DFT results

TaTi<sub>2</sub>C (P6<sub>3</sub>/mmc) by DFT (PBEsol) => density of states within about 0.2 eV of the Fermi level 0.917 states/eV per atom
scandium monotelluride (P4/nmm) by SCAN+rVV10 => density of states within about 0.2 eV of the Fermi level 0.605 states/eV per atom, mean Fermi velocity 3.952 10⁵ m/s, energy relative to the NiAs type structure 51.18 meV/atom
MgLaMn2Al (I-4m2) by DFT (r2SCAN) (remark: doubtful: it relaxed to a cell whose proportions differ from the given one's by over 8%) => lowest optical phonon at the zone centre (negative if imaginary) 108.1 cm⁻¹
cristobalite-type AlPO4 (I-4) by DFT (PBEsol) => volume 15.6 Å³ per atom [expt.: AlPO4 (P3121): volume = 12.86 Å³/atom (diffraction)]
AlW<sub>4</sub> (I4/m) by MACE-MPA-0 (machine-learned potential) => volume 15.8 Å³ per atom
RbTaSBr<sub>4</sub> (C2) by DFT-LDA => mean electron effective mass 0.84 electron masses
δ-TaNO, -3% (001) biaxial strain by DFT (r2SCAN) => energy relative to the unstrained cell 27.12 meV/atom, mean in-plane stress, positive in tension -10.30 GPa
LuGeTe<sub>3</sub> (P-31m) by LMBJ => mean electron effective mass 0.40 electron masses